Calculated properties

When LiBeAs in P4/nmm (-1% uniaxial strain along [100]) is calculated with WC, the calculated smallest direct gap is 1.377 eV. When rhombohedral KNbO3 in R3m is calculated with GW (G₀W₀@PBE), the calculated smallest direct gap is 4.835 eV. When trigonal indium aluminum gallium nitride (In3AlGa2N6) in P31m (+3% uniaxial strain along [0001], other dimensions held) is calculated with DFT (PBE), the calculated smallest direct gap is 0.433 eV. When tetragonal hafnium dioxide (at 2.5 GPa) is calculated with GW (G₀W₀@PBE), the calculated smallest direct gap is 6.385 eV. Experimentally, HfO2 (monoclinic, P21/c) at ambient pressure has a smallest direct gap of 5.61 eV (powder, 300 K, diffuse reflectance). We ran LAK on orthorhombic zirconium(IV) silicate in Cmmm and found that its calculated smallest direct gap is 2.035 eV. When ScTaO4 in Cmmm (-1.2% biaxial strain in the (001) plane) is calculated with PBE0, the calculated smallest direct gap is 4.854 eV. When monoclinic GeC3O8 in C2 (+2% uniaxial strain along [100]) is calculated with mBJ, the calculated smallest direct gap is 6.752 eV. We ran PBE0@PBE on CdSnO3 in C2/m (-2.4% biaxial strain in the (100) plane) and found that its calculated smallest direct gap is 2.895 eV. In the lab, unstrained CdSnO3 (Pnma) shows an optical gap of 3.0 eV (at an unstated temperature).